Compound  Space group  Case  experiment  Theory  Result
A-La₂O₃  -  oxygen-site nitrogen (4-fold site), 1 in 18  -  PBEsol  lattice constant a 3.911 Å; lattice constant c 6.028 Å; mean distance from the doped site to its 4 nearest neighbours 2.400 Å; change in volume per atom 0.213 %
marcasite-type RuAs₂  -  -  a = 5.41, b = 6.17 Å (on the paper's own axes)  PBEsol  lattice constant a 5.432 Å; lattice constant b 6.171 Å; lattice constant c 2.967 Å
SnSi3Ge4  Amm2  Sb substituting for Sn, under -2% of biaxial strain in the (001) plane, 1 in 4  -  PBE  lattice constant a 3.979 Å; lattice constant b 7.976 Å; lattice constant c 11.76 Å; mean distance from the doped site to its 4 nearest neighbours 2.629 Å; change in volume per atom 0.420 %
orthorhombic In₃P₂As  Imm2, #44  -  -  LDA  lattice constant a 4.174 Å; lattice constant b 12.52 Å; lattice constant c 5.895 Å; density 5.191 g/cm³; mean distance to the nearest neighbour 2.539 Å; shortest distance between two atoms 2.527 Å
trigonal SiSn  P3m1, #156  tin-site lead (next to 4 Sn), 1 in 12  -  PBEsol  lattice constant a 4.200 Å; lattice constant c 10.54 Å; mean distance from the doped site to its 4 nearest neighbours 2.810 Å; change in volume per atom 0.501 %
rhombohedral Ni₃CoSi₄  R3, #146  silicon-site aluminum (next to 1 Co, 6 Ni and 6 Si), 25% Al  -  PBE  lattice constant a 6.328 Å; lattice constant c 7.936 Å; mean distance from the doped site to its 13 nearest neighbours 2.592 Å; change in volume per atom 1.642 %
orthorhombic TiHf₇C₄N₄  Pmm2, #25  hafnium-site tungsten (site 5 of 5), 1 in 14  -  PBE  lattice constant a 3.227 Å; lattice constant b 9.033 Å; lattice constant c 6.456 Å; mean distance from the doped site to its 6 nearest neighbours 2.255 Å; change in volume per atom -1.063 %
trigonal ZnMgTe₂  P3m1, #156  -  -  r2SCAN  lattice constant a 4.431 Å; lattice constant c 7.333 Å; density 4.593 g/cm³; mean distance to the nearest neighbour 2.690 Å; mean distance from Zn to its 4 nearest neighbours 2.686 Å